First-principles data

With GGA-PBEsol, we obtain for orthorhombic Ga2In2P3As (space group No. 35) (chemically ordered, P1) a volume per atom of 23.3 Å³/atom.

With r²SCAN, we obtain for hexagonal Zr6MnSn2 (space group No. 189) (under 6 GPa) a volume per atom of 20.5 Å³/atom.

Experiment gives unstrained Fe (Im-3m) a volume of 11.77 Å³/atom (300 K, diffraction). With EAM (force field), we obtain for bcc iron (+2% (110) biaxial strain) a volume per atom of 11.9 Å³/atom.

Calculations on GeSb4Se7 (space group P-3m1) (at 8 GPa) with r2SCAN+rVV10 yield a volume per atom of 23.0 Å³/atom.

With PET-OMAD-S (machine-learned potential), we obtain for tetragonal Ag5FCl4 (space group No. 139) (-1.2% (001) biaxial strain) a volume per atom of 20.2 Å³/atom.

Calculations on cubic Ba2UZnO6 (space group No. 225) (+4.5% (001) biaxial strain) with r²SCAN yield a volume per atom of 15.5 Å³/atom.

With SevenNet-l3i5 (machine-learned potential), we obtain for monoclinic Tl2RuCl2Br4 (space group No. 12) (-0.75% (010) biaxial strain) a volume per atom of 30.6 Å³/atom.

With HSE, we obtain for monoclinic Mg2Cd2S3Se (space group No. 5) a volume per atom of 24.9 Å³/atom.

With PET-OMAD-S (machine-learned potential), we obtain for tetragonal Sr4Au3Sb (space group No. 139) (+2% (001) biaxial strain) a volume per atom of 28.6 Å³/atom.

Calculations on orthorhombic tribromofluoromethane (CBr3F) (space group No. 62) (under 6 GPa) with rVV10 yield a volume per atom of 20.1 Å³/atom.

Calculations on cubic Zn3MgO (space group No. 221) with HSEsol+SOC yield a volume per atom of 15.1 Å³/atom.

With MACE-MPA-0 (machine-learned potential), we obtain for TaW2Ti4Cr2 (space group C2/m) a volume per atom of 15.5 Å³/atom.

Calculations on monoclinic Zr3Ru2Si4 (space group No. 12) with GGA-PBEsol yield a volume per atom of 16.1 Å³/atom.

With PET-MAD-S 1.6 (machine-learned potential), we obtain for YIn2AlP4 (space group I4/mmm) a volume per atom of 20.6 Å³/atom.

With HSE, we obtain for tetragonal K2CdSiTe4 (space group No. 121) (+1% (110) biaxial strain) a volume per atom of 34.5 Å³/atom.

With PET-OMat-S+D3(BJ) (machine-learned potential), we obtain for cubic xenon (Xe) (space group No. 229) a volume per atom of 63.7 Å³/atom.